Measurements on In (I4/mmm) at ambient pressure find a volume of 26.02 Å³/atom (diffraction). Calculations on In [I4/mmm] (at 1 GPa) with WC yield a mean atomic volume of 25.7 Å^3/atom. Calculations on Li4ClF3 [Pm-3m] with DFT (PBEsol) (remark: doubtful: the cell and its end members may not have kept one structure) yield a mixing energy relative to LiF and LiCl in the Fm-3m structure of 163.1 meV atom⁻¹. Measurements on unstrained CdF2 (Fm-3m) find a smallest direct gap of 8.7 eV. Calculations on fluorite CdF2 [Fm-3m] (-0.8% biaxial strain in the (001) plane) with HSE06@PBE yield a calculated minimum direct band gap of 5.612 eV. In the lab, BN (h-BN, P63/mmc) shows a band gap of 6.1 eV. With non-SCC DFTB (tight binding), we obtain for w-BN [P6₃mc] a calculated band-gap energy of 8.85 eV.